ordered Si$_{2.5}$Ge$_{0.5}$C$_{2}$ (I$\bar{4}$), +1% biaxial strain parallel to (001), zero out-of-plane strain | HSE06@PBE | calculated direct band gap: 1.905 eV
SrAg4PbO4 (C2) | HSE06 hybrid DFT | calculated direct band gap: 3.045 eV
ordered Li$_{0.5}$Na$_{0.5}$Cl$_{0.5}$Br$_{0.5}$ (R3m), +3% biaxial strain parallel to (0001) | PBE0@PBE | calculated E$_{g}$: 6.4 eV
BiAlO$_{3}$ (I4/mcm), under an applied pressure of 16 GPa | MACE-MPA-0+D3(BJ) (machine-learned potential) | atomic volume: 10 Å³/atom
LiTi$_{2}$Cr$_{6}$O$_{13}$ (R$\bar{3}$) | PBE+U | atomic volume: 11 Å³/atom
ordered Mg$_{0.5}$Cd$_{0.5}$S$_{0.5}$Se$_{0.5}$ (Pmm2), uniaxial [010] strain of -1% | HSE06@PBE | calculated direct band gap: 2.579 eV
Mn$_{3}$Ni$_{3}$GeP$_{2}$ (P$\bar{6}$) | SevenNet-l3i5 (machine-learned potential) | min. optical phonon freq. at Γ (imag. as negative): 130.2 cm-1
Pd$_{2}$Ge (P6$_{3}$/mmc) | PW91 (remark: doubtful: the k-mesh, or the interpolation on it, may be too coarse) | average DOS within approximately ±0.2 eV of the Fermi level: 0.517 states/eV per atom
Pb$_{4}$HgSe$_{5}$ (I4/mmm) | GFN1-xTB (tight binding) | elastic tensor component C$_{44}$: 13.65 GPa | Poisson's ratio (Voigt–Reuss–Hill average): 0.300
AgIn (Pm$\bar{3}$m) | GGA-PBE | average DOS within approximately ±0.2 eV of the Fermi level: 0.394 states/eV per atom | Fermi-surface average of v$_{F}$: 12.13 10⁵ m/s | elastic tensor component C$_{11}$: 47.97 GPa | elastic tensor component C$_{12}$: 55.11 GPa | elastic tensor component C$_{44}$: 0.62 GPa
Ni$_{3}$Sn$_{4}$ (C2/m), -0.5% biaxial strain parallel to (001) | PET-OMAD-S (machine-learned potential) | atomic volume: 17 Å³/atom [expt.: unstrained Ni3Sn4 (C2/m): volume 17.86 Å³/atom (diffraction)]
InYbAl2O6 (P-3m1), at 10 GPa | CHGNet 0.3.0+D3(BJ) (machine-learned potential) | atomic volume: 11 Å³/atom
In3Ga2AlAs6 (Cm) | r2SCAN meta-GGA | mass density: 5.205 g cm⁻³ | ⟨d$_{NN}$⟩: 2.516 Å | lattice parameter a: 18.15 Å | cell length b: 4.164 Å | lattice parameter c: 8.331 Å | lattice parameter β (conventional cell): 103.3 degrees
CdCu$_{3}$SnSiO$_{8}$ (R3m) | HSE06 hybrid DFT | largest local spin magnetic moment μ$_{spin}$: 0.755 μB
HfNbCN (P3m1) | PET-OMat-S (machine-learned potential) | heat of formation: -1.1 eV/atom
ordered Ge$_{1.5}$Si$_{1.5}$N$_{4}$ (P31c), +3% biaxial strain parallel to (0001) | r2SCAN meta-GGA | (0001) out-of-plane strain: -1.550 %
hcp Ni, +3% biaxial strain parallel to (0001) | PET-OMat-S (machine-learned potential) | min. optical phonon freq. at Γ (imag. as negative): 139.3 cm-1
Sn2Si3Ge5 (R3m), -2.25% biaxial strain in the (11-20) plane | PET-OMat-S (machine-learned potential) | atomic volume: 24 Å³/atom
W$_{2}$ReO$_{9}$ (Cmmm) | PET-OMAD-S (machine-learned potential) | min. optical phonon freq. at Γ (imag. as negative): -54.63 cm-1
TiSiN2O (Cc) | MACE-MPA-0 (machine-learned potential) | atomic volume: 14 Å³/atom
InGaAlAs$_{3}$ (Pmn2$_{1}$) | GGA-PBEsol | atomic volume: 25 Å³/atom
Co2Cl3I3 (Amm2) | rev-vdW-DF2 | calculated direct band gap: 0.680 eV
PbMnCl$_{2}$I$_{2}$, sheet | HSE03 | ionisation energy: 6.6 eV
Ni$_{3}$MnGeO$_{7}$ (P6$_{3}$) | PBE+U | heat of formation: -1.6 eV/atom